Compound & Space group & Case & observed & Method & Volume [Å^3/atom] \\
\hline
Al2FeMn & P4/mmm, tetragonal & ε_biax = -1% in the (100) plane & - & DFT (PBEsol) & 11.9 \\
Bi3SbSe2Te4 & R3m, rhombohedral & uniaxial [1-100] strain of -0.75% & - & PET-OMat-S+D3(BJ) (machine-learned potential) & 31.4 \\
Cd3Cu & Pmm2, orthorhombic & - & - & SOGGA & 17.8 \\
CaFe2O3 & Immm & - & - & hybrid DFT (HSE06) & 11.3 \\
HfLuO6Sb & P312, trigonal & - & - & DFT (PBEsol) & 12.8 \\
BaZn2AlGe & Imm2 & - & - & DFT (LDA) & 20.3 \\
NaBiS2 (sodium bismuth disulfide) & R3m, rhombohedral & - & - & DFT (PBEsol) & 23.9 \\
NiAs-type titanium(II) selenide & - & - & volume = 17.06 Å³/atom (diffraction) & DFT (PBEsol) & 16.5 \\